Computed values

When neutral H in an interstitial position in ordered GeS0.25Te0.75 (Cm) (32 atoms/cell) is calculated with DFT (r2SCAN), the max. displacement of host atoms is 0.980 Å.

When a (001)-oriented surface of rock-salt LiCl (Fm-3m) (10.3 Å thick film) is calculated with PBE+D3, the calculated band-gap energy is 6.37 eV. Experimentally, bulk LiCl (Fm-3m) has a band gap of 9.4 eV.

We ran DFT-PBE on AgMg2Li (Fm-3m) and found that its length of lattice vector a is 6.675 Å, its density ρ is 3.650 g/cm³, its average nearest-neighbour interatomic distance is 2.890 Å and its mean separation ⟨d⟩ between silver and its 8 closest neighbors is 2.890 Å.

When a sheet of Bi2CaBaS4F2 is calculated with HSE06@PBE, the ionization potential (IP) is 5.64 eV.

We ran DFT-PBEsol on a neutral missing Zr atom in TiZrBa2O6 (Fm-3m) (40-atom cell, μi = μi(pure element)) and found that its defect formation enthalpy ΔHf is 15.50 eV.

We ran PET-OMat-S+D3(BJ) (machine-learned potential) on a neutral missing Te atom (site 6 of 6) in Bi5SbTe6 (P3m1) (36-atom cell, μi = μi(pure element)) and found that its defect formation enthalpy ΔHf is 1.85 eV.

We ran DFT-PBE on a neutral missing Ga atom (4-fold site) in Al2Ga2N3P (P3m1) (32 atoms/cell) (remark: doubtful) and found that its density of electronic states g(E) within roughly 0.4 eV on either side of the Fermi level is 0.209 states/eV per atom.

We ran DFT-PBEsol on a neutral missing Sc atom (site 1 of 2) in ordered Sc0.8Al0.2N (C2/m) (30 atoms/cell) and found that its maximum spin magnetic moment on a single atom is 0.129 μB.

We ran DFT-PBE on Hf substituting for Nb in TaNbC (P3m1) (25% Hf) and found that its density of electronic states g(E) within roughly 0.4 eV on either side of the Fermi level is 0.426 states/eV per atom.

When a (11-20)-oriented surface of Al2GaAs3 (P3m1) (6.0 Å thick film) is calculated with DFT (r2SCAN), the average nearest-neighbour interatomic distance is 2.437 Å, the film thickness measured between the outermost atomic centers is 4.474 Å and the min. internuclear distance is 2.419 Å.

We ran PW91 on a sheet of Ga5InS6 (remark: doubtful) and found that its E_vac − E_CBM is 3.87 eV.

We ran PET-MAD-S 1.6 (machine-learned potential) on Ag3Cd2Mg (P-3m1) and found that its enthalpy of formation is -0.12 eV per atom.

When a neutral Y vacancy in YAlO3 (R32) (40-atom cell) is calculated with DFT (r2SCAN), the total spin moment per cell is 3 μB and the maximum spin magnetic moment on a single atom is 0.467 μB.

We ran DFT-PBE on VNbC (P3m1) and found that its volume per atom is 12.6 Å³ per atom.

We ran DFT-PBE on LiInO (P4/mmm) and found that its density of electronic states g(E) within roughly 0.4 eV on either side of the Fermi level is 0.163 states/eV per atom.

When a (010)-oriented surface of ordered Al0.5Ga0.5As (Cm) (9.9 Å thick film) is calculated with HSE06@PBE, the E_vac − E_CBM is 3.65 eV.